{"formula": "CuIr31", "sg": "Pm-3m", "case": "NM calculation", "xc": "r²SCAN", "enthalpy of formation [eV/atom]": 0.01}
{"formula": "Mo2VC2", "sg": "Cmcm", "xc": "r²SCAN", "average volume per atom [Å3/atom]": 10.8}
{"formula": "YB3O6", "sg": "P-1", "xc": "r2SCAN+rVV10", "B_0 [GPa]": 121}
{"formula": "CsZr12Si12Te7Se5I", "sg": "Amm2", "xc": "r²SCAN", "ρ [g/cc]": 5.62, "E_hull (compound itself excluded from the hull) [meV atom⁻¹]": 18, "cohesive energy [eV/atom]": 5.12, "electronic density of states at the Fermi level N(E_F) [per eV per atom]": 0.18}
{"formula": "YCu3Se3", "sg": "Pnma", "measured": "YCu3Se3 (trigonal, P-3): band gap = 0.88 eV (thermal gap from conductivity)", "xc": "HSE06+D3", "calculated energy band gap [eV]": 1.98}
{"formula": "W2CsO6", "sg": "R3m", "case": "NM calculation", "xc": "r²SCAN", "ρ [g/cc]": 7.19, "cohesive energy [eV/atom]": 6.08, "electronic density of states at the Fermi level N(E_F) [per eV per atom]": 0.584}
{"formula": "ordered In0.5Al0.5As", "sg": "Pna21", "xc": "HSE", "calculated minimum vertical gap between the valence and conduction bands [eV]": 1.67, "calculated band gap with SOC [eV]": 1.56}
{"formula": "B2O3-I", "measured": "volume = 9.05 Å³/atom (diffraction)", "xc": "r²SCAN", "average volume per atom [Å3/atom]": 9.1}
{"formula": "Ti26Ta3Nb3N32", "sg": "R32", "xc": "r²SCAN", "B_0 [GPa]": 302}
{"formula": "Mg46N31H3", "sg": "P1", "xc": "r2SCANh", "average volume per atom [Å3/atom]": 12.2}
{"formula": "InNHCl", "sg": "P-3m1", "xc": "HSE06+D3", "calculated minimum vertical gap between the valence and conduction bands [eV]": 3.19, "calculated band gap with SOC [eV]": 3.18, "ρ [g/cc]": 4.72, "E_hull (compound itself excluded from the hull) [meV atom⁻¹]": 51}
{"formula": "antiperovskite ZnMn3N", "case": "elements: metals", "xc": "r²SCAN", "lowest antisite pair formation energy [eV]": 1.77}
{"formula": "Nd2NiSn", "sg": "Cmcm", "case": "(111) surface, no spin", "xc": "GGA-PBEsol", "work function φ [eV]": 3.58}
{"formula": "(001) Ir9Rh14Tb8Ba4 surface", "sg": "P2/m", "case": "alternative termination", "xc": "r²SCAN", "surface energy γ [J/m2]": 0.47}
{"formula": "(0001) AgHf16C12S8 surface", "sg": "R-3m", "xc": "r²SCAN", "work function φ [eV]": 5.11}
{"formula": "zincblende AlSb", "measured": "volume = 28.86 Å³/atom (diffraction)", "xc": "r2SCAN+rVV10", "average volume per atom [Å3/atom]": 29.2}